DFT results

γ-silicon nitride (Fd-3m, no. 227); B3LYP; E_form -0.87 eV/atom [lab value: formation enthalpy = -776 kJ/mol (powder, oxide melt drop solution calorimetry)]
LuNi (Pnma, no. 62); MACE-MPA-0 (a learned potential that was trained on PBE), at its own relaxed structure and not DFT's; E_form -0.53 eV/atom [lab value: formation enthalpy = -94.59 kJ/mol (powder, high-temperature direct synthesis calorimetry)]